We ran DFT (r2SCAN) on HgCdPCl₂ (C2/m) and found that its cell volume per atom is 24.0 Å3/atom. Experimentally, MnO(OH) (P21/c) has a volume of 8.45 Å³/atom (diffraction). When gamma-MnO(OH) (P21/c) is calculated with DFT (PBEsol), the cell volume per atom is 8.1 Å3/atom. We ran r²SCAN+U on MnPt3O4 (Cmmm) and found that its cell volume per atom is 13.1 Å3/atom. We ran r²SCAN+U+rVV10 on CoBrCl (I2₁2₁2₁) and found that its cell volume per atom is 26.6 Å3/atom. When Sc₃Co₄Al (P4/mmm) is calculated with DFT (r2SCAN), the cell volume per atom is 14.5 Å3/atom. When Li₈Tc₆O₂₅ (P1) (non-spin-polarized) is calculated with DFT (r2SCAN), the cell volume per atom is 12.3 Å3/atom. We ran DFT (r2SCAN) on Yb₄As₂O (I4/mmm) and found that its cell volume per atom is 21.9 Å3/atom. When C₂N₂S₂ (C2) is calculated with r²SCAN+D4, the cell volume per atom is 20.1 Å3/atom. When GdBeSi (P-6m2) is calculated with DFT (r2SCAN), the cell volume per atom is 18.0 Å3/atom. We ran r²SCAN+rVV10 on YGaCl (P3̄m1) and found that its cell volume per atom is 23.9 Å3/atom. We ran DFT (r2SCAN) on Tl₂PdF₆ (Fm3̄m) and found that its cell volume per atom is 17.3 Å3/atom. We ran HSEsol on SrCaP₂Se₆ (R3) and found that its cell volume per atom is 27.9 Å3/atom. When YPd₂B₂C (I4/mmm) is calculated with DFT (r2SCAN), the cell volume per atom is 12.7 Å3/atom. When K₂PdSb₂ (Cmcm) is calculated with DFT (r2SCAN), the cell volume per atom is 33.0 Å3/atom. Measurements on CaB2O4 (Pbcn) find a volume of 10.98 Å³/atom (diffraction). We ran DFT (r2SCAN) on CaB₂O₄ (Pbcn) and found that its cell volume per atom is 11.0 Å3/atom. We ran rev-vdW-DF2 on SiH3F (Cmc21) and found that its cell volume per atom is 13.6 Å3/atom.